DFT results

According to r2SCAN+D3(BJ), Hf1 Pt3 S3 Se5 in Pm (remark: without LO-TO splitting) has a top optical phonon of 351 cm-1. According to r2SCAN meta-GGA, As4 Ge1 Mg2 Si1 in I-4 has a hole mass (harmonic mean over directions) of 0.250 m_e. At the DFT (PBEsol) level, Al1 Mo2 in P6_3/mmc shows a bulk modulus of 214 GPa. According to HSE06 hybrid DFT, As4 Ga1 In3 in P3m1 has a computed band gap of 0.35 eV. When In0.75Ga0.25As (alloy, F-43m) is measured, the band gap is 0.57 eV (12 K, band-to-band photoluminescence peak).